crystal & space group & experimental value & functional & remark & formation energy from the elements [eV/atom] \\
\hline
HgMg$_{7}$S$_{6}$Se$_{2}$ & No. 156 & - & PBEsol & - & -1.20 \\
PdLi$_{8}$ & No. 139 & - & PET-OMat-S (machine-learned potential) & - & -0.13 \\
MgCrRh$_{2}$ & No. 123 & - & PBEsol & - & -0.20 \\
Mn$_{6}$PdPt$_{3}$Ni$_{4}$ & No. 1 & - & PET-OMat-S (machine-learned potential) & not the ground state & -0.13 \\
Pb3Sn2CdTe6 & C2/m & - & PBEsol & doubtful: it includes the strain energy of another functional's geometry & -0.34 \\
CdTi2C & R-3m & - & r2SCAN & - & -0.67 \\
Sn$_{2}$TiS$_{4}$Se$_{2}$ & No. 156 & - & PET-MAD-S 1.6+D3(BJ) (machine-learned potential) & - & -0.83 \\
Ti$_{4}$PdCu & No. 123 & - & vdW-DF3-opt1 & - & -0.30 \\
Sr$_{2}$VSe$_{4}$ & No. 139 & - & r2SCAN & - & -1.54 \\
Ca$_{3}$NbFe$_{2}$S$_{9}$ & No. 164 & - & PBEsol & - & -0.93 \\
C$_{16}$H$_{4}$Br$_{4}$N$_{4}$ & No. 2 & - & r²SCAN+D3(BJ)-ATM & - & 0.12 \\
Ta$_{3}$CoPd$_{2}$Ge$_{3}$ & No. 38 & - & r2SCAN & - & -0.32 \\
cubic lanthanum manganite & - & LaMnO3 (Pnma): formation enthalpy -1425 kJ/mol (298.15 K, experimental standard enthalpy) & LAK & - & -3.08 \\
SrCaN$_{4}$ & No. 5 & - & AM05 & doubtful: it includes the strain energy of another functional's geometry & -0.53 \\
BeAg₂GeO₄ & I4̄, No. 82 & - & LDA & doubtful: it includes the strain energy of another functional's geometry & -1.53 \\
TiHf$_{5}$NiPt & No. 25 & - & PBEsol & - & -0.31 \\
Cr$_{6}$AlSi & No. 123 & - & r2SCAN & doubtful & -0.09 \\
Ni$_{7}$Cd & No. 225 & - & TM & - & 0.11 \\
SrIn$_{2}$SnO$_{6}$ & No. 148 & - & HSE06 & - & -1.95 \\
C$_{4}$H$_{7}$N$_{3}$Te$_{2}$ & No. 14 & - & rMS-RPBEl & doubtful: it includes the strain energy of another functional's geometry & 0.12 \\
BaSrRhH$_{5}$ & No. 44 & - & HSE06 & - & -0.66 \\
Ru$_{3}$Ni$_{3}$GeSi$_{5}$ & No. 99 & - & HSE06 & - & -0.51 \\
CaAl$_{2}$ZrO$_{6}$ & No. 155 & - & HSE06 & - & -3.17 \\
Nb5Ag3 & Cmm2 & - & r2SCAN & - & 0.11 \\
LaFe2C2 & I4/mmm & - & optPBE-vdW & - & -0.30 \\
Ag$_{4}$Si$_{2}$TeSe$_{5}$ & No. 8 & - & HSE06 & - & -0.31 \\
Co$_{4}$PtNi$_{3}$ & No. 12 & - & r2SCAN & doubtful: it includes the strain energy of another functional's geometry & 0.00 \\
In8P7Sb & P-4m2 & - & r²SCAN+SOC & - & -0.34 \\
CeRu4Sb12 & Im-3 & - & PET-OMat-S (machine-learned potential) & - & -0.31 \\
TiC & P-6m2 & TiC (NaCl type, Fm-3m): formation enthalpy -184.1 kJ/mol (298 K) & MS-B86bl & - & -0.20 \\
MgPd$_{2}$Ag & No. 216 & - & optB88-vdW & - & -0.40 \\
Ba3VN3 & Cmcm & - & PET-OMat-S (machine-learned potential) & - & -0.80 \\